First-principles data

* RbMn2CuAs2 (space group I4/mmm): DFT-r2SCAN largest local moment 4.08 Bohr magnetons, saturation magnetisation μ_0M_s 0.00 T, energy advantage of parallel spin alignment over the best alternative arrangement -367 meV per magnetic atom
* BLaO₅Si stillwellite (space group P3₁): DFT-r2SCAN atomic volume 11.5 Å3/atom [expt.: volume = 11.33 Å³/atom (diffraction)]
* AuP (space group Cmcm): DFT-r2SCAN total magnetic moment per atom 0.00 Bohr magnetons per atom
* double perovskite FeO₆OsSr₂: DFT-r2SCAN stabilisation of the most favourable collinear or non-collinear magnetic structure with respect to FM 161 meV per magnetic atom
* NaVN2 (space group I-42d): DFT-PBE density ρ 3.06 g/cm^3, decomposition energy (negative if stable) -119 meV atom⁻¹, cohesion energy 4.98 eV/atom
* B3 CaTe: DFT-HSE06 calculated E_g^dir 3.97 eV
* CsLaMgF6 (space group F-43m): DFT-HSE06 calculated E_g^dir 9.22 eV, density ρ 4.07 g/cm^3, decomposition energy (negative if stable) 80 meV atom⁻¹
* ordered W₀.₅Mo₀.₅Si₂ (space group Cccm): DFT-r2SCAN decomposition energy (negative if stable) 28 meV atom⁻¹, density of states at the Fermi level 0.021 per eV per atom
* CuRhZr₄ (space group I422): DFT-r2SCAN calculated band gap E_g 0.00 eV
* Cl₅CoFZr (space group P1): r2SCAN+U atomic volume 25.6 Å3/atom
* Ni₂SnTi₂ (space group P4/mbm): DFT-r2SCAN B_0 157 GPa
* BeCuOs₄Zr₃ (space group C2/m): DFT-r2SCAN E_form -0.35 eV/atom
* Li2Ti2WOF14 (space group I41/a): r2SCAN+rVV10 B_0 32 GPa
* AlF₆La (space group R3̄m): DFT-HSE06 calculated E_g^dir 8.69 eV, density ρ 5.01 g/cm^3, decomposition energy (negative if stable) 54 meV atom⁻¹
* NaGd3F10 (space group R3): DFT-PBE total magnetic moment per atom 0.50 Bohr magnetons per atom
* CoO₆Sb₂ (space group P3̄1m), double counting: following, kelvin: 1200: PBEsol+DMFT at 1200 K relative DMFT spectral weight of the magnetic ions at the poorer gap edge (taken as 0 for no gap or a gap set by a wide band) 0.0 %
* Fe₂GaSc (space group I4/mmm): DFT-r2SCAN largest local moment 2.75 Bohr magnetons, saturation magnetisation μ_0M_s 0.00 T, abs(P(E_F)) 0.0 %, energy advantage of parallel spin alignment over the best alternative arrangement -64 meV per magnetic atom
* SrZnSbH (space group P3m1): DFT-r2SCAN atomic volume 21.4 Å3/atom
* CdKNaTe₂ (space group C2/m): DFT-PBE total magnetic moment per atom 0.00 Bohr magnetons per atom
* Br₂Co₅S₄ (space group Pm): r2SCAN+rVV10 total magnetic moment per atom 0.25 Bohr magnetons per atom
* Eu₂GeRu (space group Amm2): DFT-r2SCAN total magnetic moment per atom 3.50 Bohr magnetons per atom
* EuZr4S5 (space group P63/mmc): DFT-r2SCAN B_0 124 GPa
* GdScN2 (space group R-3m): DFT-PBE atomic volume 13.4 Å3/atom
* Na₂O₃Pd₂ (space group P2₁/m): DFT-r2SCAN atomic volume 13.0 Å3/atom